| compound | space group | case | lab value | theory | V/N [A^3/atom] |
|---|---|---|---|---|---|
| Na2In | I4/mcm | - | - | optB88-vdW | 31.7 |
| CaAl2Si2-type BaMg2As2 | P-3m1 | - | - | PBEsol | 26.4 |
| PbFCl-type SrFBr | - | - | - | PBEsol | 21.3 |
| fluorite-type CoSi2 | Fm-3m | -2% uniaxial strain along [001] | unstrained CoSi2 (Fm-3m): volume 12.87 Å³/atom (diffraction) | r2SCAN | 12.4 |